Calculated properties

| Formula | Symmetry | Case | Theory | Remark | Highest Γ-point phonon frequency [1/cm] | measured |
|---|---|---|---|---|---|---|
| PbZn4SeTe4 | R3m | - | MACE-MPA-0 (machine-learned potential) | without LO-TO splitting | 184 | - |
| α-tin | - | - | MACE-MPA-0 (machine-learned potential) | without LO-TO splitting | 158 | Sn (diamond cubic (alpha-Sn), Fd-3m): highest zone-centre phonon 198 cm⁻¹ (film, 300 K, Raman spectroscopy) |
| hexagonal molybdenum phosphide | - | ε_biax = -1.2% in the (0001) plane | DFT (PBE) | without LO-TO splitting | 405 | unstrained MoP (P-6m2): highest zone-centre phonon 409 cm⁻¹ (single crystal, Raman at room temperature) |
| rock-salt lead selenide | - | - | MACE-MPA-0 (machine-learned potential) | without LO-TO splitting | 41 | zone-centre TO phonon 44 cm⁻¹ (NaCl type, 77 K) |
| PdFe | Pm-3m | on the lattice of CoFe | SevenNet-l3i5 (machine-learned potential) | without LO-TO splitting | 225 | - |
| CsCl-type CuZr | - | ε_biax = +3% in the (111) plane | EAM (force field) | without LO-TO splitting | 197 | - |
| trigonal ordered Mg0.5Zn0.5S0.75Se0.25 | P3m1, no. 156 | - | DFT (PBE) | without LO-TO splitting | 384 | - |
| orthorhombic AgCuI3K | Pmm2, no. 25 | - | PBE+D3 | without LO-TO splitting | 147 | - |
| rhombohedral ordered Ge0.75Si0.25 | R3m, no. 160 | ε_biax = -2.25% in the (0001) plane | GFN1-xTB (tight binding) | without LO-TO splitting | 345 | - |
| C | Cmcm | - | r2SCAN meta-GGA | without LO-TO splitting | 1352 | C (diamond, Fd-3m): highest zone-centre phonon 1332 cm⁻¹ (single crystal, T2g, Raman) |
| tiemannite (mercury selenide) | - | ε_biax = +2.4% in the (111) plane | Stillinger-Weber (force field) | without LO-TO splitting | 211 | unstrained HgSe (F-43m): highest zone-centre phonon 132 cm⁻¹ (far-infrared reflectivity) |
| orthorhombic F2HfI2 | Cmmm, no. 65 | under 1 GPa | PBE+D3(BJ) | without LO-TO splitting | 454 | - |